First-principles data

GLLB-SC predicts that monoclinic Hf2Zr2S5Se3 (space group Pm) (under +4.5% shear between [100] and [010]) has a reciprocal of the direction-averaged inverse hole effective mass of 0.340 mₑ.
vdW-DF3-opt1 predicts that HfSiO4 (space group Cmmm) has an atomic volume of 10.2 A^3/atom. Experimentally, HfSiO4 (I41/amd) has a volume of 10.73 Å³/atom (diffraction).
hybrid DFT (HSE06) predicts that orthorhombic SrCuO2 (+1% [010] uniaxial strain) has a total magnetic moment per atom of 0.25 Bohr magnetons per atom.
DFT (r2SCAN) gives trigonal LaErCu2Si2 (lanthanum erbium copper silicide) (space group P-3m1) an atomic volume of 19.7 A^3/atom.
hybrid DFT (HSE06) predicts that chalcopyrite CuBSe2 (space group I-42d) (under biaxial strain of +1% in the (100) plane, other dimensions fixed) has a strong-absorption onset (α = 10 μm⁻¹) of 3.572 eV, a reflectance at 589 nm of 23.14 %, a real part of the complex refractive index at 589 nm of 2.853, an optical extinction coefficient at a wavelength of 589 nm of 0.000, a real part of the complex refractive index at 193 nm of 2.048 and an optical extinction coefficient at a wavelength of 193 nm of 1.601.
DFT (r2SCAN) gives orthorhombic intermetallic Sc2AgZn (space group Pmma) (remark: doubtful) a longest Zn bond length in the first coordination shell of 3.451 angstrom.
DFT (r2SCAN) predicts that monoclinic Cu2CdSnS2Se2 (space group Pc) has an atomic volume of 22.8 A^3/atom.
rVV10 gives C14N2H6SeS (space group P1) (at 3 GPa) a frequency of the lowest Γ-point optical mode (negative values denote imaginary frequencies) of 62.55 cm⁻¹.
r²SCAN+rVV10 gives tetragonal FeAgO4 (iron silver oxide) (space group I-4) ((100) plane strained biaxially by +1.6%) a density of states within about 0.2 eV of the Fermi energy of 0.369 states/eV per atom, a spin polarization near the Fermi level of 64.56 % and a largest atomic spin magnetic moment of 1.100 μ_B.
HISS predicts that PdCo2Sn4 (space group C2/m) (+1.6% biaxial strain in the (100) plane) has an atomic volume of 18.3 A^3/atom.
DFT (PBEsol) predicts that tetragonal intermetallic Cu5Zn4Sn (space group P4/mmm) has a computed electronic band gap of 0.00 eV.
HSE06+BSE predicts that rhombohedral CaGeC2O6 (space group R-3) (same cell size and shape as CaSnC2O6) has a median energy of optical excitations of 6.930 eV.
DFT (PBEsol) predicts that Rb2MnBr4 (space group Fmmm) has a total magnetic moment per atom of 0.00 Bohr magnetons per atom.
DFT (LDA) predicts that Ca4HfZr3S12 (space group Pm) has a computed electronic band gap of 0.51 eV.
DFT (r2SCAN) gives hexagonal W4GeC2As (space group P-6m2) a density of states within about 0.2 eV of the Fermi energy of 0.459 states/eV per atom.
MS2 predicts that monoclinic Cu2CdSiS3Te (space group Cm) has a computed Eg (direct) of 0.947 eV.
OFR2 gives trigonal Mg3Se2Te (space group P3m1) a heat of formation of -1.16 eV per atom.
hybrid DFT (HSE06) predicts that stannite Cu2ZnGeS4 has a computed electronic band gap of 1.69 eV. Experimentally, it has a band gap of 2.25 eV (stannite, 300 K, direct).
DFT (LDA) gives rhombohedral intermetallic Co2IrAl4 (space group R-3m) a heat of formation of -0.65 eV per atom.
DFT (r2SCAN) gives tetragonal Ba2La2O5 (barium lanthanum oxide) (space group P4/mmm) (remark: doubtful: the cell is unstable against strain in DFT) a stiffness matrix element C11 of 113.8 GPa, a stiffness matrix element C12 of 116.8 GPa, a stiffness matrix element C13 of 57.14 GPa, a stiffness matrix element C33 of 79.36 GPa and a stiffness matrix element C44 of 17.49 GPa.
HSE06+D3 predicts that monoclinic C10H8N2 (space group P2_1/c) (+1% [001] uniaxial strain) has a longest N bond length in the first coordination shell of 1.169 angstrom.
PBEsol+DMFT gives tetragonal Ba2SrRuO6 (barium strontium ruthenium oxide) (space group I4/m) a largest long-lived d-shell local moment in the paramagnetic state of 1.491 μ_B, a maximum instantaneous local moment of a d shell of 2.125 μ_B and a quasiparticle mass renormalisation of 2.312.
hybrid DFT (HSE06) gives orthorhombic SbNO (space group I2_12_12_1) (-3% [001] uniaxial strain) an atomic volume of 20.4 A^3/atom.
DFT (LDA) gives tetragonal intermetallic Mo4CrMn3 (space group P4/mmm) a density of states within about 0.2 eV of the Fermi energy of 1.385 states/eV per atom, a spin polarization near the Fermi level of 47.38 % and a largest atomic spin magnetic moment of 1.284 μ_B.
HSE06+D3 gives triclinic C8H12N4 (space group P-1) (-1.2% [001] uniaxial strain) an atomic volume of 9.4 A^3/atom. When unstrained C8H12N4 (P-1) is measured, the volume is 9.86 Å³/atom (183 K, diffraction).
hybrid DFT (HSE06) gives rhombohedral CdGa4Sb4Se (space group R3m) a computed electronic band gap of 0.74 eV.
HSE06+D3(BJ) predicts that monoclinic C7H5BrSe2 (space group P2_1) has a computed electronic band gap of 1.67 eV.
DFT (LDA) gives rhombohedral KNaSr2Cl6 (potassium sodium strontium chloride) (space group R3) ((10-10) plane strained biaxially by -1.6%) (remark: doubtful) a reciprocal of the direction-averaged inverse hole effective mass of 1.549 mₑ.
DFT (r2SCAN) predicts that orthorhombic intermetallic PtAu (space group Cmmm) has a density of states within about 0.4 eV of the Fermi energy of 0.585 states/eV per atom.
PBEsol+DMFT gives tetragonal intermetallic VNi5Cu2 (space group I4/mmm) a largest long-lived d-shell local moment in the paramagnetic state of 0.210 μ_B, a maximum instantaneous local moment of a d shell of 1.890 μ_B and a quasiparticle mass renormalisation of 1.397.
TASK predicts that monoclinic ScAgS2O8 (space group C2/m) has a median energy of optical excitations of 12.98 eV.
DFT (PBEsol) predicts that orthorhombic PbSi5 (lead silicide) (space group Fmm2) has an atomic volume of 24.0 A^3/atom.